Simulation summary

Calculations on Fe2Co3Pt3 (P4mm) with MS2 yield a net magnetic moment of 1.53 μB per atom.
Calculations on Hf2N2Te (P-3m1) with SevenNet-0 (machine-learned potential) yield a shear modulus (Hill average) of 50.41 GPa, a Young's modulus (Hill average) of 135.6 GPa, an elastic constant C11 of 215.0 GPa, an elastic constant C12 of 132.4 GPa, an elastic constant C13 of 102.4 GPa and an elastic constant C33 of 213.7 GPa.
With r²SCAN, we obtain for HfZr2TiN4 (Pmm2) (-2% biaxial strain in the (001) plane) a volume of 11.0 Å³ per atom.
With r²SCAN, we obtain for antifluorite Li2Te (Fm-3m) a volume of 23.2 Å³ per atom. In experiments on it, the volume is 22.93 Å³/atom (diffraction).
Calculations on BaSrTi2O6 (Fm-3m) with PET-OMat-S (machine-learned potential) (remark: doubtful: the cells may differ in a second way, such as a distortion that only some of them made, so their differences needn't come from the stated change) yield a volume of 12.7 Å³ per atom.
With r2SCAN+D4, we obtain for CaIrO3-type Ga2O3 (Cmcm) a volume of 9.1 Å³ per atom. In the lab, Ga2O3 (C2/m) shows a volume of 10.44 Å³/atom (273 K, diffraction).
Calculations on 2H-WSe2 with r2SCAN+rVV10 yield a volume of 20.7 Å³ per atom. Experiment gives it a volume of 20.26 Å³/atom (diffraction).
Calculations on TaSi3Ge4 (Amm2) with GFN1-xTB (tight binding) yield a bulk modulus of 77 GPa.
Calculations on CoO (R3m) (-3% biaxial strain in the (0001) plane, other dimensions held) with GGA-PBEsol (remark: doubtful: the cells may differ in a second way, such as a distortion that only some of them made, so their differences needn't come from the stated change) yield a largest spin moment on one atom of 1.824 μB. In experiments on unstrained CoO (Fm-3m), the ordered moment is 3.864 μB (for Co, 100 K, neutron powder diffraction).
Calculations on CdSnO3 (C2/m) with HSE06@PBE yield a calculated band gap of 2.04 eV. Experimentally, CdSnO3 (Pnma) has a band gap of 3.0 eV (powder).
With GGA-PBEsol, we obtain for a 2D form of SnSSe (remark: doubtful) an ionization potential of 6.00 eV.
Calculations on BiNbO4 (I-4m2) (at 20 GPa) with SevenNet-l3i5 (machine-learned potential) yield a volume of 14.5 Å³ per atom. In experiments on BiNbO4 (P-1) at ambient pressure, the volume is 13.55 Å³/atom (diffraction).
Calculations on Hf2Zr3VN6 (C2) (-3% uniaxial strain along [010]) with GGA-PBE yield a density of states within about 0.4 eV of the Fermi level of 0.374 states/eV per atom.
With GGA-PBEsol, we obtain for SnCdTe2 (P4/mmm) a lattice constant a of 4.337 Å, a lattice constant c of 6.143 Å, a density of 6.988 g/cm³ and a mean distance to the nearest neighbour of 3.067 Å.
Calculations on LaF3 (Pnma) with GGA-PBE (remark: doubtful) yield a hole mass (harmonic mean over directions) of 7.818 m_e.
Calculations on GaVGe2 (R3m) with GGA-PBEsol yield a formation energy of 0.14 eV per atom.
With Tersoff (force field), we obtain for SiO2 (Pna21) (-2.25% uniaxial strain along [001], other dimensions held) an energy relative to the unstrained cell of 2.870 meV/atom and a uniaxial stress, positive in tension of -2.610 GPa.
Calculations on Li4BN2Cl (P4/mmm) with GGA-PBEsol yield a mean electron effective mass of 0.93 electron masses.
Calculations on LuTaO4 (P-4m2) (at 15 GPa) with PET-OMAD-S+D3(BJ) (machine-learned potential) (remark: doubtful) yield a volume of 10.0 Å³ per atom. When LuTaO4 (P2/c) at ambient pressure is measured, the volume is 11.92 Å³/atom (diffraction).
Calculations on MgGeO2 (P4/nmm) with LDA yield a hole mass (harmonic mean over directions) of 1.105 m_e.
With HSE06@PBE, we obtain for a 2D form of SnS2 (+3% biaxial strain in its plane) an ionization potential of 7.51 eV.
With PBE+D3, we obtain for MgCl2 (P42/mnm) (-1% biaxial strain in the (001) plane) a mean electron effective mass of 0.35 electron masses.
Calculations on RuCoAl2 (P4/mmm) with revPBE yield a calculated band gap of 0.00 eV.
Calculations on Na2MnSi2O6 (Fdd2) with r²SCAN yield a calculated gap between filled and empty bands at the mesh's k-points, which can be wider than the band gap (0 if under 0.1 eV) of 2.61 eV.